Computed values

We ran GGA-PBEsol on the neutral Sc vacancy (12-fold site) in In2AgSc3 in P4/mmm, no. 123 (supercell of 24 atoms) and found that its density of states within about 0.4 eV of the Fermi energy is 0.874 states/eV per atom.
We ran GGA-PBEsol on Zn2Be2TeSe3 in Pm, no. 6 and found that its formation energy from the elements is -0.59 eV/atom.
When Sn3CdTe4 in Pm-3m, no. 221 is calculated with MACE-MPA-0 (machine-learned potential), the Hill-averaged shear modulus G_H is 19.44 GPa, the isotropic Young's modulus in the Voigt–Reuss–Hill (VRH) scheme is 49.85 GPa, the highest Γ-point phonon frequency of the simulation cell is 72.56 1/cm, the alloy formation enthalpy from the Fm-3m parent compounds SnTe and CdTe is 5.516 meV/atom, the Poisson's ratio (Hill) is 0.282 and the polycrystalline longitudinal elastic wave velocity v_l is 3.168 km/s.
When Sb replacing Te (site 2 of 3) in Hg3CdTe4 in Pmn2_1, no. 31 (site fraction 1/16) is calculated with HSE, the substitution energy is 1.40 eV.
When the neutral S self-interstitial in Sn3TiS6Se2 in P-3m1, no. 164 (supercell of 36 atoms) is calculated with DD-RSH-CAM, the computed max. energy gap near E_F is 1.019 eV and the computed highest occupied to lowest unoccupied eigenvalue gap is 1.019 eV.
We ran EV93 on PbZnSe2 in P4/mmm, no. 123 and found that its spectral reflectance at 589 nm is 55.92 %, its imaginary part of the refractive index at 589 nm is 3.269, its n(193 nm) is 1.105 and its imaginary part of the refractive index at 193 nm is 1.660.
When Cd3O2Cl2 (001) in P2_1/c, no. 14 (film 14.9 angstroms in thickness) is calculated with HSE, the computed smallest valence-to-conduction band gap at the same k-point is 3.016 eV.
When S replacing Ge (5-fold site) in tetragonal Ru2Ge3 (site fraction 1/24) is calculated with vdW-DF-cx (remark: doubtful: it includes the strain energy of another functional's geometry), the substitution energy is 1.32 eV.
We ran LDA on the neutral O self-interstitial in rutile-type ZrO2 in P4_2/mnm, no. 136 (24-site supercell, μ_Zr at the Zr-rich limit) (remark: doubtful: it includes the strain energy of another functional's geometry) and found that its defect formation enthalpy ΔH_f is 6.13 eV.
When Al2YInN4 in P3m1, no. 156 (+3% biaxial strain in the (0001) plane, indexed on the ordered cell) is calculated with r²SCAN, the computed max. energy gap near E_F is 1.726 eV and the computed highest occupied to lowest unoccupied eigenvalue gap is 1.726 eV.
We ran GGA-PBEsol on Fe13Si3 in Pm-3m, no. 221 and found that its cell length a is 5.542 Å.
We ran SG4 on K2NiF4-type Ca2SiO4 in I4/mmm and found that its atomic volume is 10.6 Å^3/atom. Experiment gives Ca2SiO4 (P21/c) a volume of 12.32 Å³/atom (diffraction).
When Al3Co2Ti3 (10-10) in P-62m, no. 189 (film 5.8 angstroms in thickness) is calculated with GGA-PBEsol, the surface energy σ is 2.53 J m-2.
When Sb replacing Te (site 2 of 3) in Cd3Mg2Se2Te3 in Cm, no. 8 (site fraction 1/9) is calculated with TASK, the computed max. energy gap near E_F is 2.185 eV and the computed highest occupied to lowest unoccupied eigenvalue gap is 0.000 eV.
When Zn10STe9 in Cm, no. 8 is calculated with GGA-PBEsol, the K_0 is 52 GPa.
We ran LDA on Bi2MgBa2 (110) in Cmc2_1, no. 36 (film 9.6 angstroms in thickness) (remark: doubtful: it includes the strain energy of another functional's geometry) and found that its surface energy σ is 0.80 J m-2.
When P replacing S (next to 1 Pt and 2 Sn) in PtSn2S6 in C2/m, no. 12 (site fraction 1/18) is calculated with MACE-MPA-0+D3(BJ) (machine-learned potential), the substitution energy is 1.50 eV.
When Ga3In2P5 in C2, no. 5 is calculated with GFN1-xTB (tight binding), the K_0 is 72 GPa.
We ran LDA on the (110) surface of RhAu2Zn3 in P4/mmm (8.6 Å film) (remark: doubtful) and found that its density of states within about 0.2 eV of the Fermi energy is 0.358 states/eV per atom.
When NiRh2 (10-10) in P-3m1, no. 164 (film 9.1 angstroms in thickness) is calculated with HSE (remark: doubtful: it includes the strain energy of another functional's geometry), the surface energy σ is 2.11 J m-2.
When PuTe2 in P4/nmm, no. 129 is calculated with rVV10, the density of states within about 0.4 eV of the Fermi energy is 1.690 states/eV per atom, the spin polarization near E_F is 90.58 % and the largest local magnetic moment (spin contribution) is 5.014 μ_B.
We ran OFR2 on the neutral Al vacancy (site 3 of 3) in Al8CoHf2 in P4/mmm, no. 123 (33-atom host supercell, chemical potentials taken from the elemental phases) (remark: doubtful: it includes the strain energy of another functional's geometry) and found that its defect formation enthalpy ΔH_f is 1.94 eV.
When Pd6Pt3Al2Li in C2/m, no. 12 is calculated with r²SCAN, the K_0 is 183 GPa.
We ran BEEF-vdW on the (100) surface of BaAgGa3 in I4mm (9.0 Å film) and found that its work function φ is 3.56 eV.